rev-vdW-DF2 gives FeC<sub>4</sub>O<sub>4</sub> (Ibam) ([100] axis strained uniaxially by -1%) a volume of 14 Å³/atom.
EV93 gives S (R-3) (under 1.5 GPa) (remark: doubtful) an electron effective mass of 1.21 m_e.
In experiments on unstrained SrB2S4 (R-3), the volume is 21.93 Å³/atom (diffraction). HSE gives SrB<sub>2</sub>S<sub>4</sub> (R-3) ((0001) biaxial strain, ε = +3%) a volume of 24 Å³/atom.
r2SCAN+D3(BJ) gives C<sub>7</sub>H<sub>9</sub>NO<sub>6</sub>S (P-1) (under 1 GPa) a calculated band gap of 3.4 eV.
GGA-PBEsol predicts that Li<sub>5</sub>PS (P4/mmm) has a lowest optical phonon at the zone centre (negative if imaginary) of 166.0 cm⁻¹, a mean electronic relative permittivity of 5.844, a long-wavelength refractive index (mean over directions) of 2.417 and a birefringence (extraordinary less ordinary index) of -0.014.
SevenNet-l3i5 (machine-learned potential) predicts that Cs2YScS4 (P-3m1) has a volume of 28 Å³/atom.
HSE predicts that In<sub>4</sub>BAs<sub>4</sub>Sb (R3m) has a calculated band gap of 0.0 eV.
SevenNet-l3i5 (machine-learned potential) gives Cs<sub>2</sub>YScTe<sub>4</sub> (P-3m1) a bulk modulus of 27 GPa.